MnCuAl4 [I422]
functional: SevenNet-0 (machine-learned potential)
formation energy per atom: -0.2 eV/atom

HgZn$_{4}$S$_{3}$Se$_{2}$ [#160]
functional: DFT-r2SCAN
remark: doubtful: it includes the strain energy of another functional's geometry
formation energy per atom: -0.7 eV/atom

Ag$_{2}$CdGeSe$_{4}$ [#1]
functional: PET-OMat-S (machine-learned potential)
formation energy per atom: -0.3 eV/atom

KCdCl$_{3}$ [#221]
functional: vdW-DF-cx
formation energy per atom: -1.8 eV/atom
experimental value: KCdCl3 (Pnma): formation enthalpy -844.7 kJ/mol (298 K, quoted from Glushko's handbook)

Al4NP2As [R3m]
functional: DFT-PBE
formation energy per atom: -0.5 eV/atom

HgZn$_{3}$Se$_{2}$Te$_{2}$ [#156]
functional: PET-OMAD-S (machine-learned potential)
formation energy per atom: -0.4 eV/atom

scheelite SrWO4 [I41/a]
functional: DFT-PBEsol
formation energy per atom: -2.7 eV/atom
experimental value: formation enthalpy -398.3 kcal/mol (298 K)

dolomite-type BaB$_{2}$TiO$_{6}$
functional: DFT (LDA)
remark: doubtful: it includes the strain energy of another functional's geometry
formation energy per atom: -3.1 eV/atom

InAlSb$_{2}$ [#216]
functional: DFT (LDA)
remark: doubtful: it includes the strain energy of another functional's geometry
formation energy per atom: -0.1 eV/atom

Sc2Se3 [R-3m]
functional: vdW-DF-C09
formation energy per atom: -1.8 eV/atom

In$_{2}$TeSe [#160]
functional: DFT (LDA)
formation energy per atom: -0.4 eV/atom

MgCd$_{2}$Sn$_{3}$O$_{6}$ [#99]
functional: vdW-DF-cx
remark: doubtful: it includes the strain energy of another functional's geometry
formation energy per atom: -1.4 eV/atom